At the DFT-PBEsol level, α-quartz silicon dioxide in P3121 (+0.75% biaxial strain in the (0001) plane) (remark: without LO-TO splitting) shows a maximum zone-center phonon frequency (no LO-TO splitting) of 1143 cm⁻¹. Measurements on unstrained SiO2 (P3221) find a highest zone-centre phonon of 1157 cm⁻¹ (1.5 K, infrared reflectivity fit). At the SevenNet-0 (machine-learned potential) level, NbN in I41md (remark: without LO-TO splitting) shows a maximum zone-center phonon frequency (no LO-TO splitting) of 546 cm⁻¹.